First-principles data

BaCaTi2O6 [Amm2, #38]; r²SCAN; volume 12.2 Å³/atom
W2SeTe3 [P3m1, #156]; HSE06@PBE; computed smallest direct gap 1.398 eV
monoclinic HfO2, [100], [010] shear strain component = +5.4%; GGA-PBE; mean electron effective mass 1.53 m_e
CoPd3Ni2 [Amm2], +3% biaxial strain in the (001) plane; GGA-PBEsol; volume 13.2 Å³/atom
Sc2YN3 [Immm, #71]; PBE0; computed smallest direct gap 2.307 eV
As3N5 [Imm2, #44], -1.2% (100) biaxial strain; GGA-PBEsol; mean electron effective mass 0.23 m_e
Sn5Ge3Si2 [Cm]; revTPSS (remark: doubtful); density of states within about 0.2 eV of the Fermi level 0.057 states/eV per atom
Nb2W2Se7Te [Cm, #8]; GFN1-xTB (tight binding); volume 18.2 Å³/atom
Sn4S5Se3 [Cm, #8], -1.5% (100) biaxial strain; LDA; computed smallest direct gap 0.205 eV; vs expt.: unstrained SnS1.25Se0.75 (alloy, P-3m1): optical gap = 1.71 eV (300 K, piezoreflectance)
ZrTi3O8 [P1, #1]; GGA-PBE; computed band gap 2.57 eV
alpha2-Ti3Al; GGA-PBEsol; lowest optical phonon at the zone centre (negative if imaginary) 142.0 cm⁻¹
NaNbO3 [R3m, #160]; r²SCAN; volume 12.5 Å³/atom; vs expt.: NaNbO3 (Pbcm): volume = 11.88 Å³/atom (diffraction)
MgMnSSe [Pmm2, #25]; PET-OMat-S (machine-learned potential) (remark: not the ground state); lowest optical phonon at the zone centre (negative if imaginary) 81.08 cm⁻¹
Co3NiCu4 [C2, #5]; EAM (force field) (remark: without LO-TO splitting); highest zone-center phonon frequency 301 cm-1
Na5LiS6 [Amm2, #38]; GGA-PBE; formation energy -0.84 eV/atom
inverse perovskite Rb3AuO; HSE06 (remark: doubtful: the step to a band edge, which was taken from another method's bands, may not hold here); computed band gap 1.02 eV
AlCl3 [C2/m], +0.5% uniaxial strain along [010]; LDA; computed band gap 4.89 eV
ScAlO3 [R32, #155]; r²SCAN (remark: doubtful); hole mass (harmonic mean over directions) 1.738 m_e
BaSrSbCl [P4/mmm]; PET-OMat-S (machine-learned potential) (remark: without LO-TO splitting); highest zone-center phonon frequency 121 cm-1
Ta2Cr3NbC6 [Pmmm, #47], -0.75% strain applied along the [010] axis; GGA-PBEsol; volume 10.0 Å³/atom
Bi3AsSe6, free-standing 2D crystal, +2.4% uniaxial strain along the shortest lattice vector; PBE0@PBE (remark: doubtful); electron affinity 4.89 eV
Pb2BiTaS6 [C2/m, #12]; r²SCAN+rVV10; computed smallest direct gap 0.873 eV
In3Ga2AlP6 [Cm, #8]; r²SCAN+D3(BJ); formation energy -0.45 eV/atom
full-Heusler Co2MnGe; SevenNet-l3i5 (machine-learned potential); volume 11.8 Å³/atom